Computed values

* FePt2Ni (P4/mmm): DFT (r2SCAN) (remark: not the ground state) volume 14 Å³ per atom
* Na₆CS (P-6m2): PET-MAD-S 1.6 (machine-learned potential) volume 21 Å³ per atom
* Cd₄As₂Se (P-6m2): PET-OMAD-S (machine-learned potential) volume 29 Å³ per atom
* NiMoAl₁₀ (P312): PET-MAD-S 1.6 (machine-learned potential) volume 15 Å³ per atom
* AgGaSSe (C2), I212121 ordering: DFT (PBE) volume 24 Å³ per atom
* YSc₂Ga₃N₆ (C2): PET-OMat-S+D3(BJ) (machine-learned potential) volume 11 Å³ per atom
* CsTlH2 (R-3m): PET-OMat-S (machine-learned potential) (remark: doubtful: it relaxed to a cell whose proportions differ from the given one's by over 8%) volume 25 Å³ per atom
* α-cesium lead bromide: LAK volume 43 Å³ per atom [experimental value: volume = 40.45 Å³/atom (diffraction)]
* Re₃Fe₃Ni₂ (Amm2): MACE-MPA-0 (machine-learned potential) volume 13 Å³ per atom
* Ge13Si (R3m), +1.5% biaxial strain in the (10-10) plane: DFT (r2SCAN) volume 23 Å³ per atom
* trigonal selenium: optB88-vdW (remark: doubtful: it relaxed to a cell whose proportions differ from the given one's by over 8%) volume 27 Å³ per atom [experimental value: volume = 27.26 Å³/atom (diffraction)]
* MoGeSi (P4/mmm): DFT (PBEsol) volume 14 Å³ per atom